r2SCAN+D3(BJ) run on ZrGeTe4 (Cmc21) finished: volume = 29.8 Å³ per atom [experiment: volume 29.04 Å³/atom (150 K, diffraction)]
PBEsol run on Ba4Hf3ZrS12 (P-1), under uniaxial strain of -2% in the [001] direction finished: volume = 23.7 Å³ per atom
SevenNet-0 (machine-learned potential) run on bismuth oxyselenide (Bi2O2Se) (I4/mmm), biaxially strained by -0.8% in the (110) plane finished: volume = 18.9 Å³ per atom [experiment: unstrained Bi2O2Se (I4/mmm): volume 18.49 Å³/atom (diffraction)]
PBEsol run on In2PSb (R-3m), +2% biaxial strain in the (0001) plane finished: volume = 24.1 Å³ per atom